DFT results

Crystal, Symmetry, Case, Theory, Remark, Result, experimental value
rubidium cobalt tantalum oxide RbCo2Ta3O10, No. 123, -, PBE+U, -, magnetization M 0.38 μ_B/atom, -
lithium lanthanum manganese oxide LiLaMnO4, No. 129, -, r2SCAN meta-GGA, -, magnetization M 0.43 μ_B/atom, -
In1 O4 P1, No. 62, under uniaxial strain of -1.2% in the [010] direction, DFT-LDA, -, mean atomic volume 12.1 Å³/atom, unstrained In1 O4 P1 (Cmcm): volume 11.75 Å³/atom (diffraction)
tungsten titanium oxide WTiO4, No. 65, -, r2SCAN meta-GGA, doubtful: it includes the strain energy of another functional's geometry, ΔEf -2.62 eV atom⁻¹, -
BaPd2, Fd-3m, on the lattice of CaPd2, PET-OMat-S (machine-learned potential), -, Hill-averaged shear modulus GH 48.57 GPa; Young's modulus (Voigt–Reuss–Hill average) 131.2 GPa; elastic tensor component C11 196.5 GPa; elastic tensor component C12 121.3 GPa; elastic tensor component C44 57.67 GPa; VRH Poisson's ratio 0.351, -
rhombohedral WS2, -, -, PET-OMAD-S+D3(BJ) (machine-learned potential), -, lowest optical phonon frequency at Γ (imaginary shown as negative) 290.2 cm^-1, -
zinc indium tin oxide ZnIn2SnO6, No. 187, at 15 GPa, r2SCAN meta-GGA, -, (V − V0)/V0 -7.471 %, -
ordered In0.5Ga0.5Se0.5Te0.5, No. 187, -, optB88-vdW, -, ΔEf -0.40 eV atom⁻¹, -
BaPbTi2O6, Pmm2, -, GGA-PBEsol, doubtful, hole effective mass (harmonic mean over directions) 0.883 m_e, -
SrZrC2I2, Cm, "+2.4% biaxial strain in the (001) plane, other dimensions held", DFT-LDA, -, "near-Fermi-level density of states (DOS, window half-width ≈ 0.2 eV) 0.333 states/eV per atom; elastic strain energy 8.150 meV per atom; mean in-plane normal stress in the tension-positive convention 2.320 GPa", -
intermetallic HgGa2, No. 140, with the lattice vectors of AuGa2, GGA-PBE, -, "near-Fermi-level density of states (DOS, window half-width ≈ 0.2 eV) 0.364 states/eV per atom", -
bismuth vanadium selenide BiVSe4, No. 63, -, PET-OMat-S (machine-learned potential), without LO-TO splitting, maximum zone-center phonon frequency (no LO-TO splitting) 374 cm^-1, -
gallium nitride GaN, -, "biaxial ε∥ = +1%, (0001) plane", GGA-PBE, -, "orientationally averaged electronic relative permittivity εr,∞ 5.846; directionally averaged long-wavelength refractive index 2.418", "unstrained GaN (P63mc): refractive index 2.33; unstrained GaN (hexagonal, P63mc): electronic permittivity 5.35 (298 K)"
SrPbSn2O6, P4/mmm, -, r2SCAN meta-GGA, -, me* 0.26 m_e, -
Cd1 Fe4 P4 S1, No. 139, -, GGA-PBE, -, magnetization M 0.34 μ_B/atom, -
Nb2W3C2N3, P-6m2, -, GGA-PBE, -, mean atomic volume 10.7 Å³/atom, -
Bi2 Ge1 O6 Zn1, No. 146, -, MACE-MPA-0 (machine-learned potential), -, elastic tensor component C11 182.1 GPa; elastic tensor component C12 105.1 GPa; elastic tensor component C13 27.40 GPa; elastic tensor component C33 115.9 GPa; elastic tensor component C44 19.28 GPa, -
ordered Ge0.5Si0.5O2, No. 65, -, WC, -, ΔEf -2.20 eV atom⁻¹, -
lithium bismuth oxide Li7BiO6, No. 146, -, r²SCAN+SOC, -, calculated bandgap energy 2.75 eV, -
ordered Ge0.5Si0.5S2, No. 82, -, GGA-PBEsol, -, a 5.543 Å; c 8.796 Å; density ρ 2.813 g/cm³; average nearest-neighbor distance 2.151 Å, -
InGa2P3, Cmc21, +2% uniaxial strain along [100], DFT-LDA, -, calculated bandgap energy 0.84 eV, -
intermetallic CoAgCu, No. 156, +3% [11-20]/[0001] shear strain, AM05, -, magnetization M 0.00 μ_B/atom, -
C2 In4 Sn1, No. 160, "(0001) in-plane biaxial strain of +4.5%, no out-of-plane cell relaxation", vdW-DF-C09, -, "near-Fermi-level density of states (DOS, window half-width ≈ 0.2 eV) 0.306 states/eV per atom", -
Si3GeO8, Cmmm, -, GW (G0W0 from PBE), -, calculated Eg (direct) 6.193 eV, -